Computed values

compound  space group  case  theory  remark  V/N [A^3/atom]  lab value
Ba3In2O6  I4/mmm  -2% biaxial strain in the (110) plane  r²SCAN  -  16.9  unstrained Ba3In2O6 (I4/mmm): volume = 17.33 Å³/atom (diffraction)
Ti3Ta2NbMn3Ru3  Cmm2  -  SOGGA  -  14.0  -
Ga4BAs5  R3m  +0.5% uniaxial strain along [11-20]  r²SCAN  -  21.0  -
TaNbVW  F-43m  -  HSE  -  16.1  -
AgZnBiO4  I-4  -  LDA  doubtful: it relaxed to a cell whose proportions differ from the given one's by over 8%  15.2  -
ordered Sc0.25In0.25Al0.5N  C2/m  at 4 GPa  PET-OMat-S (machine-learned potential)  -  10.1  -
ordered Sn0.6Ge0.4  Imm2  -  BEEF-vdW  -  32.2  -
AuGaTe2  I-42d  -  PBEsol+U  -  29.5  -
ordered CaCuAs0.5Sb0.5  P-6m2  -2.4% biaxial strain in the (10-10) plane  MACE-MPA-0 (machine-learned potential)  -  21.3  -
NbVW  Imma  -  HSE  -  16.1  -
Ba2Sr2ZnAu  P-4m2  -  GGA-PBEsol  -  38.9  -
InAl3Ga3P4Sb3  Cm  -1.5% biaxial strain in the (001) plane  GGA-PBEsol  -  23.8  -
LaNiCuSi2  I-4m2  -  GGA-PBEsol  -  16.2  -
PNO2Cl6  C2/m  -  rVV10  -  21.1  -
LiAgGa2S4  I-42m  -  HSE  -  20.7  -
AgZn2AlSeS3  Cm  -  GGA-PBEsol  -  20.7  -
NbTi5C6  P-3m1  -1.5% uniaxial strain along [0001]  r²SCAN  -  10.2  -
Ta5Mo3  Im-3m  -  MACE-MPA-0 (machine-learned potential)  -  17.2  -
PbCd3Se2Te2  Cm  -  HISS  -  32.9  -
NaScH4  Cmcm  -  GGA-PBEsol  -  11.2  -
Cu3AsO2Se2  C2  -  r²SCAN  -  16.0  -
Na3ClBr2  P-3m1  at 0.5 GPa  LDA  -  22.5  -
Co2NiPt2Cu  I4/mmm  -  HSE  -  13.5  -
CSi7  P-4m2  -  PET-OMAD-S (machine-learned potential)  -  17.2  -
Co8B3C  P422  -  SevenNet-l3i5 (machine-learned potential)  -  8.6  -
RbLi2YCl6  R-3  -  GGA-PBEsol  -  28.4  -
Ti2CuAl3  Cmmm  -  EAM (force field)  doubtful: it relaxed to a cell whose proportions differ from the given one's by over 8%  16.3  -
PbH2CdO2Cl2  P3m1  -  TPSS  -  17.0  -
Hf2Au3  P4/nmm  -  GGA-PBEsol  -  18.3  -
In4PbS3  I4/mmm  -  HSE  -  24.1  -
SrMg4S2O3  Cm  -  GGA-PBEsol  -  15.9  -
NiGa2S4  C2/m  -1.5% uniaxial strain along [010]  r2SCAN+rVV10  -  19.3  -